crystal	space group	system	functional	remark	result	expt.
CaPbSr	Pnma	+3.6% shear strain between [010] and [001]	PBEsol	doubtful: the gap is so narrow that the bands may be inverted	electron effective mass 0.15 m₀	-
In2Pb2Po2S3	P-3m1	+0.8% biaxial strain in the (0001) plane	HSE06	-	calculated Eg^dir 0.322 eV	-
GeHfO6Zr	P3m1	-	r2SCAN	-	V/N 10 A^3/atom	-
Ti3SbO2	P-3m1	at 9 GPa	r²SCAN+SOC	-	calculated band-gap energy 0.0 eV	-
Cu3PTe4	P-43m	-	HSE06	-	calculated band-gap energy 0.0 eV	-
CuGe2Zr	P4/nmm	-	MS-B86bl	doubtful: it includes the strain energy of another functional's geometry	formation energy from the elements -0.6 eV atom⁻¹	-
delta-WN	P-6m2	+4.5% uniaxial strain along [0001]	LDA	-	V/N 10 A^3/atom	unstrained WN (P-6m2): volume = 10.23 Å³/atom (diffraction)
Al5GaNi6	Cmmm	-	PBEsol	-	V/N 12 A^3/atom	-
Sc2Fe2CoAl	C2/m	+1% biaxial strain in the (100) plane	PBEsol	-	lattice parameter along the a axis 8.529 Å; lattice parameter b 4.966 Å; cell parameter along the c axis 4.950 Å; ρ_calc 5.574 g/cm^3; average distance from each atom to its closest neighbor 2.600 Å; shortest Co nearest-neighbour distance 2.467 Å	-
Cr2Pd3Pt3	Fmmm	-	HSE06	not the ground state	magnetization M 0.1 μB/atom	-
Cu2MgN4W	I-42m	-3% uniaxial strain along [100]	r2SCAN	-	cell parameter along the c axis 9.057 Å; ρ_calc 6.811 g/cm^3; average distance from each atom to its closest neighbor 1.929 Å; shortest N nearest-neighbour distance 1.878 Å; d_max from N to its first coordination shell 2.053 Å; mean transverse strain ε_trans 1.276 %	-
beta-lead dioxide	-	+0.5% biaxial strain in the (110) plane	TPSS	-	calculated band-gap energy 0.0 eV	unstrained PbO2 (β, P42/mnm): optical gap = 1.7 eV
VMo3S7Se	Cm	-1% uniaxial strain along [001]	HSE06+D3(BJ)	-	calculated band-gap energy 0.0 eV	-
Nb2Se9	C2/c	-	HSE06+D3	-	V/N 26 A^3/atom	-
MnPt6Rh2	C2/m	on the lattice of MnRh2Ni6	HSE06	-	calculated band-gap energy 0.0 eV	-
Pb3PdSr	I4mm	-	r2SCAN	-	B0 52 GPa	-
Ag2MnO2Se2Sr2	I4/mmm	-	HSE06	doubtful: it includes the strain energy of another functional's geometry	formation energy from the elements -1.6 eV atom⁻¹	-
ScAlO3	R-3	-	PBEsol	-	calculated band-gap energy 4.6 eV	-
Ag2CdS3SiTe	Pm	-	HSE06	-	ρ_calc 4.872 g/cm^3; average distance from each atom to its closest neighbor 2.335 Å; lattice parameter along the a axis 6.837 Å; lattice parameter b 8.456 Å; cell parameter along the c axis 7.090 Å; conventional-cell β 105.3 degrees	-
Mg2SSe4Zn3	R3m	-	PET-MAD-S 1.6 (machine-learned potential)	without LO-TO splitting	maximum zone-center phonon frequency (no LO-TO splitting) 340 cm-1	-
Ag5Eu4Sr	P4/mmm	on the lattice of SrCa4Ag5	HSE06	-	spin polarisation in the vicinity of the Fermi level 17.74 %; largest local spin magnetic moment μ_spin 7.137 Bohr magnetons	-
H6PdRb2	Fm-3m	+0.5% biaxial strain in the (001) plane	r2SCAN	doubtful	electron effective mass 0.70 m₀	-
Al4Pd3Pt9	Amm2	-	r2SCAN	-	V/N 15 A^3/atom	-
silver indium selenide (AgInSe2)	Fdd2	-	r2SCAN	-	calculated band-gap energy 0.4 eV	AgInSe2 (chalcopyrite, I-42d): band gap = 1.24 eV (300 K)
Ca4ClS2Sb	I4/mmm	on the lattice of Ca4AsS2Cl	TPSSh	-	calculated band-gap energy 1.6 eV	-
As4BGa4P	Imm2	+1% biaxial strain in the (100) plane	HSE06	-	d_max from Ga to its first coordination shell 2.433 Å; (100) out-of-plane strain -0.498 %	-
CuFe2ScZr2	I4mm	-	r2SCAN	-	density of electronic states g(E) within roughly 0.4 eV on either side of the Fermi level 0.600 states/eV per atom	-
Fe9Ge	C2/m	+1.6% uniaxial strain along [001]	PBEsol+DMFT	-	max. long-lived d moment (PM state) 2.165 Bohr magnetons; largest instantaneous d-shell magnetic moment 2.512 Bohr magnetons	-
GaRu2Sc3	P4/mmm	-	HSE06	-	formation energy from the elements -0.8 eV atom⁻¹	-
CoAg7	Fm-3m	-	r2SCAN	not the ground state	elastic stiffness c44 54.47 GPa; largest local spin magnetic moment μ_spin 2.076 Bohr magnetons; Poisson's ratio νH in the Hill approximation 0.346; aggregate compressional wave velocity VP 3.941 km s⁻¹; transverse wave speed cT in a polycrystalline solid 1.913 km s⁻¹; ΘD (elastic) 250.2 K	-
AlCuPt	Imma	-	LDA	-	density of electronic states g(E) within roughly 0.2 eV on either side of the Fermi level 0.372 states/eV per atom	-
Mg5Pd4Pt	P4/mmm	+1.12% shear strain between [100] and [001]	N12-SX	doubtful	density of electronic states g(E) within roughly 0.2 eV on either side of the Fermi level 0.209 states/eV per atom	-